First-principles data

AsPt3Y (I4mm) by PBEsol → DOS near E_F (about ±0.4 eV) 0.423 states/eV per atom
stannite-type Cu2GeHgS4, Se dopant on a S site, 1 in 16 by HSE12s → calculated maximum bandgap in the neighbourhood of the Fermi energy 1.399 eV, calculated gap between the highest occupied and lowest unoccupied levels 1.399 eV; vs experiment: undoped Cu2GeHgS4 (high-temperature orthorhombic, Pmn21): band gap = 1.6 eV
Sc3Sn2Zr (P-4m2), Hf dopant on a Zr site, 1 in 4 by HSE06 → DOS near E_F (about ±0.4 eV) 0.549 states/eV per atom
BiSbSeTe2, two-dimensional (2D) nanosheet by LDA → CBM depth below vacuum 4.81 eV
ScSnSr (P4/nmm), (100) surface plane, 9.5 Å film by MS1 (remark: doubtful: the gap is so narrow that the bands may be crossed or inverted) → calculated minimum direct band gap 0.084 eV
AlGa2Mg2S6Se2V (Cm) by MVS → largest local magnetic moment (spin contribution) 1.760 μB, median optical transition energy 6.659 eV
Al2O6ScY (Pmn2_1) by LDA (remark: doubtful: it includes the strain energy of another functional's geometry) → formation energy per atom -3.69 eV atom⁻¹
Ti3TaWC5 (R3m), neutral Ta vacancy, 40-atom cell by PBEsol → DOS near E_F (about ±0.4 eV) 0.286 states/eV per atom
Hf2TaS3Te3 (Cm), sheet, 2 layers by r2SCAN+D3(BJ) → cleavage energy E_cl 0.36 J m-2
AgTa3 (Pm-3n) by PBEsol → calculated electronic band gap 0.00 eV
AgBiOSe (P4/nmm) by HSEsol+SOC → calculated electronic band gap 0.73 eV; vs experiment: band gap = 0.95 eV (powder, diffuse reflectance)
Ba2NiBiO6 (I4/mmm) by r2SCAN → unit-cell edge length a 5.782 Å, c 8.172 Å, mass density 7.759 g/cc, average nearest-neighbor distance ⟨d_NN⟩ 2.153 Å, mean interatomic distance between barium and its 12 nearest neighbouring atoms 2.892 Å